First-principles data

We ran DFT (LDA) on AlSb (aluminum antimonide) in R3̄m (under an applied pressure of 8 GPa) and found that its density of electronic states g(E) within roughly 0.2 eV on either side of the Fermi level is 0.483 states/eV per atom and its average v_F is 14.60 10⁵ m/s. We ran rev-vdW-DF2 on TiTaAlC in P3̄m1 ((0001) in-plane biaxial strain of +1.5%) and found that its density of electronic states g(E) within roughly 0.2 eV on either side of the Fermi level is 0.286 states/eV per atom. When Ti₂Ge₂TeO in P4mm (using the Zr₂Ge₂TeO cell parameters) is calculated with DFT (r2SCAN) (remark: doubtful), the density of electronic states g(E) within roughly 0.2 eV on either side of the Fermi level is 0.229 states/eV per atom. We ran PBE+D3(BJ) on Sn₂P in I4₁/amd and found that its density of electronic states g(E) within roughly 0.2 eV on either side of the Fermi level is 0.367 states/eV per atom, its G_VRH is 29.50 GPa, its VRH Young's modulus is 76.49 GPa, its elastic stiffness c11 is 133.7 GPa, its elastic stiffness c12 is 16.75 GPa and its elastic stiffness c13 is 37.99 GPa. We ran DFT (r2SCAN) on HfV₃Si₄ in Pmm2 and found that its density of electronic states g(E) within roughly 0.2 eV on either side of the Fermi level is 0.546 states/eV per atom. We ran RPBE on Ti₂Nb₂CN₃ in Pmmm ((100) in-plane biaxial strain of -1%) (remark: doubtful: the k-mesh, or the interpolation on it, may be too coarse) and found that its density of electronic states g(E) within roughly 0.2 eV on either side of the Fermi level is 0.400 states/eV per atom. We ran DFT (r2SCAN) on B2 ruthenium aluminide and found that its density of electronic states g(E) within roughly 0.2 eV on either side of the Fermi level is 0.757 states/eV per atom, its average v_F is 5.815 10⁵ m/s, its G_VRH is 118.6 GPa, its VRH Young's modulus is 302.4 GPa, its elastic stiffness c11 is 351.8 GPa and its elastic stiffness c12 is 160.1 GPa. Measurements on it find a shear modulus of 106 GPa (polycrystal, experimental column of Table 8) and a Young's modulus of 267 GPa (B2). We ran DFT (LDA) on MgScGe2 in Amm2 (+1.6% biaxial strain in the (001) plane, other dimensions held) and found that its density of electronic states g(E) within roughly 0.2 eV on either side of the Fermi level is 0.470 states/eV per atom and its average v_F is 4.081 10⁵ m/s. When Sn₂SbVO₆ in Pmm2 (using the Pb₂SbVO₆ cell parameters) is calculated with revPBE, the density of electronic states g(E) within roughly 0.2 eV on either side of the Fermi level is 0.188 states/eV per atom, the spin polarization P close to the Fermi level is 68.29 % and the largest local magnetic moment (spin contribution) is 1.103 μ_B. We ran DFT (LDA) on PtNi₃Al₄ in R3 and found that its density of electronic states g(E) within roughly 0.2 eV on either side of the Fermi level is 0.271 states/eV per atom. When C15 ZrV₂ is calculated with optB86b-vdW, the density of electronic states g(E) within roughly 0.2 eV on either side of the Fermi level is 1.843 states/eV per atom. We ran DFT (r2SCAN) on Fe3Co4Pt in Cmmm and found that its density of electronic states g(E) within roughly 0.2 eV on either side of the Fermi level is 0.468 states/eV per atom, its spin polarization P close to the Fermi level is -48.89 % and its largest local magnetic moment (spin contribution) is 3.015 μ_B.